First-principles data

Task: estimate the PET-OMat-S (machine-learned potential) result for Mn₅Si₃ in P6₃/mcm (under biaxial strain of -1.5% in the (0001) plane).
Answer: energy difference ΔE with respect to the unstrained lattice 5.057 meV atom⁻¹ and mean in-plane stress σ_∥ (positive = tensile) -4.669 GPa

Q: What does rigid-ion Morse (force field) give for Mg3ZnO4 in C2/m (+1.5% biaxial strain in the (001) plane)?
A: The cell volume per atom is 9.6 Å3/atom.

Task: estimate the PBE+D3(BJ) result for Si₆GeSn₅ in Cm (under +4.5% shear between [010] and [001]).
Answer: energy difference ΔE with respect to the unstrained lattice 3.567 meV atom⁻¹ and shear stress 0.910 GPa

Task: estimate the PET-MAD-S 1.6 (machine-learned potential) result for Al₃P₂As in Imm2.
Answer: Debye temperature derived from elastic moduli 475.4 K

Task: estimate the mBJ result for Sc₂TaNbO₈ in P2 (under +2.25% shear between [010] and [100]).
Answer: calculated lowest direct band-gap energy E_dir 4.439 eV

Task: estimate the PBEsol result for Li₂TaNbO₆ in R3̄ (remark: doubtful: it includes the strain energy of another functional's geometry).
Answer: formation energy -2.66 eV atom⁻¹

Q: What does HSE06 give for a 2D form of ordered TiS₀.₅Se₁.₅ (same cell size and shape as Sn₂SSe₃)?
A: The calculated electronic band gap is 1.50 eV.

Q: What does PBE give for Ni8CN in Fm-3m (on the lattice of Fe8CN)?
A: The mean NN distance is 2.044 Å and the first-shell ⟨d⟩ at the Ni site is 2.412 Å.

Q: What does LDA give for SnSiO4 in Imm2 (at 7.5 GPa)?
A: The electron effective mass m* is 0.73 mₑ.

Task: estimate the PBEsol0 result for GeSiO3 in Amm2.
Answer: calculated lowest direct band-gap energy E_dir 4.648 eV

Q: What does MACE-MPA-0 (machine-learned potential) give for BaCaTi₂O₆ in P4/mmm?
A: The cell volume per atom is 12.4 Å3/atom.

Task: estimate the MACE-MPA-0+D3(BJ) (machine-learned potential) result for MgZn₅O₆ in Cm.
Answer: compression modulus 139 GPa

Task: estimate the MACE-MPA-0+D3(BJ) (machine-learned potential) result for TiSiO₄ (titanium orthosilicate) in I4̄.
Answer: cell volume per atom 17.8 Å3/atom

Q: What does PET-MAD-S 1.6 (machine-learned potential) give for Ti₃V₃Al₂C₄ in P3̄m1?
A: The elastic tensor component C44 is 145.1 GPa, the Poisson's ratio (Hill) is 0.174, the aggregate compressional wave velocity V_P is 8.372 km s⁻¹, the polycrystalline transverse sound velocity is 5.257 km s⁻¹ and the Debye temperature derived from elastic moduli is 758.4 K.

Task: estimate the PBE result for HgZnSSe in R3m.
Answer: cell volume per atom 25.1 Å3/atom

Q: What does HSE06@PBE give for K2GeF6 in P-3m1 (+1% uniaxial strain along [0001], other dimensions held)?
A: The calculated electronic band gap is 8.44 eV.

Task: estimate the PBE result for a 2D form of TiNBr (titanium nitride bromide) (remark: without LO-TO splitting).
Answer: highest-frequency Γ mode without LO–TO splitting 625 cm⁻¹

Q: What does HSE06 give for Sn₄Ge₂SeTe₅ in P3m1?
A: The calculated lowest direct band-gap energy E_dir is 0.628 eV.

Task: estimate the rigid-ion Morse (force field) result for SnGeO4 in R-3m.
Answer: cell volume per atom 24.7 Å3/atom

Task: estimate the r2SCAN result for ZrMoN₂ in R3̄m (pressurized to 10 GPa).
Answer: a-axis lattice constant 3.165 Å, c lattice constant 14.82 Å, calculated density 8.341 g cm⁻³, mean NN distance 2.204 Å, minimum first-shell distance around N 2.203 Å and distance from nitrogen to the furthest atom in its first coordination sphere 2.207 Å

Q: What does PET-OMat-S (machine-learned potential) give for TaRuRhCo in Pmmm (+3% uniaxial strain along [010], other dimensions held)?
A: The softest optical mode frequency at q = 0 (negative if unstable) is 110.9 cm⁻¹.

Task: estimate the PET-OMAD-S (machine-learned potential) result for NbC (niobium carbide) in P6₃/mmc.
Answer: Hill-averaged shear modulus G_H 154.5 GPa, E_VRH 390.9 GPa, elastic tensor component C11 460.4 GPa, elastic tensor component C12 119.8 GPa, elastic tensor component C13 197.6 GPa and elastic tensor component C33 588.8 GPa
In experiments on NbC (Fm-3m), the shear modulus is 198 GPa (room-temperature experiment of Brown et al. 1966) and the Young's modulus is 580 GPa.

Q: What does Tersoff (force field) give for ordered Ge₀.₇₅Si₀.₂₅ in P6̄m2 (uniaxial [0001] strain of +3%, laterally clamped)?
A: The softest optical mode frequency at q = 0 (negative if unstable) is 79.54 cm⁻¹.

Q: What does MACE-MPA-0 (machine-learned potential) give for CdHgSTe in R3m (pressurized to 1.5 GPa) (remark: without LO-TO splitting)?
A: The highest-frequency Γ mode without LO–TO splitting is 232 cm⁻¹.

Q: What does rigid-ion Morse (force field) give for ordered Mg₀.₆Zn₀.₄O in R3̄m (pressurized to 4 GPa)?
A: The cell volume per atom is 9.1 Å3/atom.

Task: estimate the LDA result for Y₂CrMnO₆ in P6̄m2.
Answer: near-Fermi-level density of states (DOS, window half-width ≈ 0.2 eV) 0.275 states/eV per atom, spin polarization P close to the Fermi level 95.89 % and highest spin moment of any atom 3.574 μB

Q: What does PBEsol give for Y₂Sc₅N₇ in R3̄m (under biaxial strain of -2.25% in the (0001) plane)?
A: The cell volume per atom is 11.6 Å3/atom.

Q: What does PET-OMat-S (machine-learned potential) give for Ta3Te4 in C2/m?
A: The formation energy is -0.21 eV atom⁻¹.

Task: estimate the rigid-ion Morse (force field) result for MgCo3O4 in Cm.
Answer: compression modulus 117 GPa

Task: estimate the PET-MAD-S 1.6 (machine-learned potential) result for Mg4GeSiO8 in P3m1 (+0.8% uniaxial strain along [0001]).
Answer: cell volume per atom 10.7 Å3/atom

Task: estimate the EAM (force field) result for Ru (ruthenium) (under biaxial strain of +0.75% in the (101̄0) plane).
Answer: energy difference ΔE with respect to the unstrained lattice 2.030 meV atom⁻¹ and mean in-plane stress σ_∥ (positive = tensile) 1.970 GPa

Task: estimate the r2SCAN result for GeNb₂O₆ in R3.
Answer: calculated electronic band gap 2.30 eV